cubic CO₂ (P2₁3) was studied in HSE06@PBE, where its theoretical electronic band gap equals 6.06 eV. Within DFT-PBEsol, trigonal AsNY₂ (P3m1) is found to have a theoretical electronic band gap of 1.10 eV. Within HSE06@PBE, orthorhombic perovskite O₃SrZr (Pnma) ((001) biaxial strain, ε_∥ = +2.25%, ε_⊥ = 0) is found to have a theoretical electronic band gap of 5.55 eV. Within GLLB-SC, tetragonal BaO₃Ti (P4mm) (-1.5% uniaxial strain parallel to [001]) is found to have a theoretical electronic band gap of 3.76 eV. In experiments on unstrained BaO3Ti (tetragonal, P4mm), the band gap is 3.2 eV. Within DFT-PBE, rock-salt PbTe (Fm3̄m) is found to have a theoretical electronic band gap of 0.71 eV. In the lab, PbTe (Fm-3m) shows a band gap of 0.32 eV (direct). tetragonal Ba₃In₂O₆ (I4/mmm) was studied in hybrid DFT (HSE06), where its theoretical electronic band gap equals 2.29 eV. Experiment gives it a band gap of 2.8 eV (tetragonal, powder). Within B3PW91, 1T-HfSe₂ (P3̄m1) ((0001) biaxial strain, ε_∥ = +1.6%, ε_⊥ = 0) is found to have a theoretical electronic band gap of 1.52 eV. Measurements on unstrained HfSe2 (CdI2-type layered hexagonal, P-3m1) find a band gap of 1.22 eV (single crystal, 300 K, optical absorption). orthorhombic MoO₉W₂ (Cmmm) (biaxial ε_∥ = -0.8%, (100) plane) was studied in DFT (LDA) (remark: doubtful: the gap is so narrow that the bands may be crossed or inverted), where its theoretical electronic band gap equals 0.08 eV. Within GW (G0W0@LDA), B1 ClLi is found to have a theoretical electronic band gap of 9.23 eV. In experiments on ClLi (Fm-3m), the band gap is 9.4 eV (NaCl structure). tetragonal Ir₂LaSi₂ (P4/nmm) (+2% uniaxial strain parallel to [001]) was studied in DFT-PBEsol, where its theoretical electronic band gap equals 0.00 eV. In experiments on unstrained Ir2LaSi2 (P4/nmm), the band gap is 0 eV (a metal, no gap). Within DFT-PBEsol, orthorhombic C₃Ti₂V (Immm) (biaxial ε_∥ = +1%, (100) plane) is found to have a theoretical electronic band gap of 0.00 eV. SrNi2As2 (I4/mmm) (+1% biaxial strain in the (001) plane) was studied in DFT-PBE, where its theoretical electronic band gap equals 0.00 eV. When unstrained SrNi2As2 (I4/mmm) is measured, the band gap is 0 eV (a metal, no gap).